Calculated properties

Calculations on Br1 N2 Sm1 Th1 [P3m1] (temperature: 300) with Boltzmann equation in PBEsol yield a mean lattice thermal conductivity at 300 K by the Boltzmann equation in PBEsol of 7.45 W/(m K), a lattice thermal conductivity in its worst direction at 300 K by the Boltzmann equation in PBEsol of 1.98 W/(m K), a ratio of the best direction's lattice thermal conductivity to the worst's at 300 K by the Boltzmann equation in PBEsol of 5.14, a mean width of the phonons, as a share of their frequency, at 300 K by the Boltzmann equation in PBEsol of 1.2 % and a share of the lattice thermal conductivity that is tunnelling between modes at 300 K by the Boltzmann equation in PBEsol of 1 %.
Calculations on Ba1 Cl2 O4 [C2/m] with HSE yield a calculated least direct gap of 4.57 eV.
Calculations on KAuI2 [C2/m] with G0W0 from r2SCAN (with r2SCAN's spin-orbit coupling added) yield a calculated least direct gap by G0W0 with spin-orbit coupling of 4.88 eV and a calculated excess of the least direct gap over the band gap by G0W0 with spin-orbit coupling of 0.36 eV.
With r2SCAN, of the electrons alone, at long wavelengths, we obtain for Bi1 Cd1 Cl1 O2 [P2_1/m] a refractive index of 2.095 and a birefringence of 0.125.
With r2SCAN+rVV10, we obtain for Ca3 Mg1 Si2 [Pmc2_1] a formation energy of -0.52 eV per atom.
Calculations on Ba2 Bi2 K4 O1 [I4/mmm] with r2SCAN+rVV10 (remark: without LO-TO splitting) yield a highest zone-center phonon frequency of 308 cm⁻¹.
Calculations on Nb1 O3 Rb1 [P4mm] with HSE yield a calculated least direct gap of 3.74 eV.
Experimentally, CuGaCl4 (P-42c) has a volume of 24.90 Å³/atom (288 K, diffraction). With HSE06+D3, we obtain for CuGaCl4 [P-42c] a volume of 23.9 Å³ per atom.